How well do first-principles methods describe C4H10N4O2 (P-1)?

Volume. Calculations give 8.306 Å³/atom with HSE06+D3, 8.047 Å³/atom with r2SCAN+rVV10 and 8.326 Å³/atom with PET-OMat-S+D3(BJ) (machine-learned potential). Experiment gives 8.77 Å³/atom (295 K, diffraction).